Highest zone-center phonon (calculated without LO-TO splitting): calculated and measured

ZnMoO4 (P2/c). Calculations give 878.6 cm⁻¹ with DFT-r2SCAN, 859 cm⁻¹ with DFT-PBEsol and 875 cm⁻¹ with DFT (LDA). Experiment gives 878 cm⁻¹ (powder, FT-Raman).

rock-salt CaO (Fm-3m). Calculations give 258.1 cm⁻¹ with DFT-PBE, 291.4 cm⁻¹ with DFT (LDA) and 274.3 cm⁻¹ with DFT-PBEsol. Experiment gives 311 cm⁻¹.

C28H18N2O2 (P21/c). Calculations give 3421 cm⁻¹ with rVV10 and 3551 cm⁻¹ with r2SCAN+D3(BJ). In the lab it is 3376 cm⁻¹ (powder, infrared absorption in KBr).

fresnoite-type K2V3O8. Calculations give 1011 cm⁻¹ with DFT-r2SCAN and 1009 cm⁻¹ with r2SCAN+U. Measurements give 972 cm⁻¹ (fresnoite, single crystal, polarised Raman scattering).